WZrS₃Se (P3m1) by GFN1-xTB (tight binding) (remark: doubtful: it relaxed to a cell whose proportions differ from the given one's by over 8%; without LO-TO splitting) => maximum zone-center phonon frequency (no LO-TO splitting) 394 cm-1
InGaAl₂O₆ (R3), R3 chemical order, 88% hetero-pairs by SevenNet-l3i5 (machine-learned potential) => formation enthalpy -2.3 eV per atom
TiIrSi2 (Pmmm) by PET-OMat-S (machine-learned potential) => volume per atom 14 A^3/atom
TaNbMoC3 (Imm2) by DFT (PBEsol) => formation enthalpy -0.4 eV per atom
Pb₂In₂Se₅ (P3̄m1), constrained to the Pb₂Bi₂Se₅ lattice by DFT-LDA (remark: without LO-TO splitting) => maximum zone-center phonon frequency (no LO-TO splitting) 178 cm-1
C15 CaAl2 (Fd-3m) by DFT (PBEsol) => a 7.949 Å, density 2.487 g/cc, avg. NN distance r_NN 2.972 Å [expt.: a = 8.038 Å (Cu2Mg type), density 2.405 g/cm³ (X-ray density)]
Sn₂Al (I4/mmm) by DFT (PBE) => DOS near E_F (about ±0.2 eV) 0.568 states/eV per atom
SiPb (I-4m2) by LDA (VWN) => DOS near E_F (about ±0.2 eV) 0.501 states/eV per atom, average v_F 11.42 10⁵ m/s
InP (P63mc), on the lattice of InAs by HSE06 hybrid DFT => calculated minimum direct band gap 0.742 eV [expt.: InP (P63mc): band gap 1.42 eV (nanostructure, 300 K, photoluminescence)]
mercury(II) bromide (P4₂/nmc), (001) in-plane biaxial strain of -1% by rev-vdW-DF2 => strain energy 0.366 meV atom⁻¹, mean in-plane stress σ_∥ (positive = tensile) -0.160 GPa
vanadium(II) oxide (I4/mmm) by DFT (PBE) => volume per atom 10 A^3/atom [expt.: VO (Fm-3m): volume 8.74 Å³/atom (diffraction)]
rutile-type zirconium oxide, (001) in-plane biaxial strain of -1.5% by DFT (PBEsol) => a 4.781 Å, c 3.277 Å, density 5.464 g/cc, avg. NN distance r_NN 2.071 Å, shortest Zr–X distance (X in the first shell) 2.071 Å, maximum first-shell Zr–neighbour separation r_max 2.097 Å [expt.: unstrained ZrO2 (monoclinic, P21/c): density 5.65 g/cm³]
rock-salt hafnium mononitride (Fm3̄m) by TPSS => formation enthalpy -1.8 eV per atom [expt.: formation enthalpy -369.4 kJ/mol (NaCl type)]
InAlN₂ (P3m1), constrained to the ScAlN₂ lattice by DFT (PBEsol) => hole effective mass m_h* harmonically averaged over directions 0.627 mₑ
tin(IV) sulfide (Fd3̄m) by DFT (PBEsol) => hole effective mass m_h* harmonically averaged over directions 0.800 mₑ
Ge2As2Te5 (P-3m1) by rev-vdW-DF2 => electron effective mass 0.06 mₑ
ScInN₂ (P3m1), (0001) in-plane biaxial strain of -2% by DFT (PBEsol) => a 3.465 Å, c 5.595 Å, density 5.359 g/cc, avg. NN distance r_NN 2.099 Å, shortest N–X distance (X in the first shell) 2.086 Å, maximum first-shell N–neighbour separation r_max 2.170 Å
FePtPdNi (Cmmm) by DFT (PBEsol) => DOS near E_F (about ±0.2 eV) 1.032 states/eV per atom, spin polarization P close to the Fermi level -52.79 %, largest single-site spin moment (m_max) 3.076 μ_B
titanium mononitride (P6₃/mmc) by DFT (PBEsol) => density 5.523 g/cc, avg. NN distance r_NN 2.105 Å, a 2.912 Å, c 5.067 Å, average Ti-site bond length (6 nearest neighbors) 2.105 Å [expt.: TiN (cubic, Fm-3m): density 5.44 g/cm³ (theoretical density)]
cubic rubidium lead triiodide by WC => hole effective mass m_h* harmonically averaged over directions 0.132 mₑ
PtPd3Ni2Si3 (Amm2), -1% uniaxial strain along [001] by DFT (PBEsol) => maximum first-shell Pt–neighbour separation r_max 2.424 Å, average transverse strain 0.401 %
SnGe (C2/m), (010) in-plane biaxial strain of +3% by DFT (PBEsol) (remark: doubtful) => average v_F 9.476 10⁵ m/s
Al₄P₃As (Amm2), uniaxial strain ε = +1.2% along [010] by r2SCAN meta-GGA => volume per atom 21 A^3/atom
Hf₂SnGeO₈ (Cmmm), (001) in-plane biaxial strain of +1% by SCAN => hole effective mass m_h* harmonically averaged over directions 1.798 mₑ
BFN (P4/mmm), (001) in-plane biaxial strain of +3% by revTPSS (remark: not the ground state) => DOS near E_F (about ±0.2 eV) 0.223 states/eV per atom, spin polarization P close to the Fermi level -29.82 %, largest single-site spin moment (m_max) 3.678 μ_B
NbW₂Mo₂ (Fmmm) by PET-MAD-S 1.6 (machine-learned potential) (remark: without LO-TO splitting) => maximum zone-center phonon frequency (no LO-TO splitting) 204 cm-1
GdAgS₂ (R3m), (0001) in-plane biaxial strain of -1.2% by DFT (PBE) => volume per atom 27 A^3/atom [expt.: unstrained GdAgS2 (P21): volume 22.65 Å³/atom (diffraction)]
Y₆ScAlN₈ (C2/m), (001) in-plane biaxial strain of -0.5% by DFT (PBEsol) => volume per atom 13 A^3/atom
TiGe (P6₃/mmc) by DFT (PBEsol) => DOS near E_F (about ±0.2 eV) 0.480 states/eV per atom, average v_F 3.196 10⁵ m/s
tungsten disulphide, nanosheet, uniaxial ΔL/L_0 = +0.75% along the in-plane direction orthogonal to a shortest lattice vector by DFT (PBEsol) => strain energy 0.853 meV atom⁻¹, σ_2D (uniaxial, tensile positive) 1.157 N/m
double perovskite strontium magnesium molybdenum oxide (I4/m), uniaxial strain ε = +1.2% along [100] by PET-OMat-S (machine-learned potential) => lowest ω_opt(Γ) (< 0 if imaginary) -30.43 cm-1
layered α-lithium metaaluminate, (112̄0) in-plane biaxial strain of +0.5% by rigid-ion Morse (force field) => volume per atom 8 A^3/atom [expt.: unstrained LiAlO2 (P41212): volume 10.43 Å³/atom (345 K, diffraction)]